First-principles data

Crystal; Symmetry; System; Functional; Remark; Highest optical phonon frequency at Γ [cm-1]; observed
TaW2VP4; C2; -; PBEsol; without LO-TO splitting; 432; -
ordered Sn0.25Si0.75O2; Pmmm; -; PET-OMat-S (machine-learned potential); without LO-TO splitting; 912; -
PrSF; P4/nmm; -; SevenNet-l3i5 (machine-learned potential); without LO-TO splitting; 332; -
SrN6; Fddd; at 7.5 GPa; PET-MAD-S 1.6 (machine-learned potential); without LO-TO splitting; 2225; -
diamond cubic Sn; -; (110) in-plane biaxial strain of -1%; HSE06; without LO-TO splitting; 199; Sn (alpha (diamond cubic), Fd-3m): highest zone-centre phonon 196.7 cm⁻¹ (film, 300 K, Raman mapping)
ZnIn2S2Se2; P1; at 6 GPa; r²SCAN; without LO-TO splitting; 344; -
WNi2Cu; P4/mmm; -; PBEsol; without LO-TO splitting; 274; -
Al4PAs2Sb; P-42m; -; r²SCAN; without LO-TO splitting; 399; -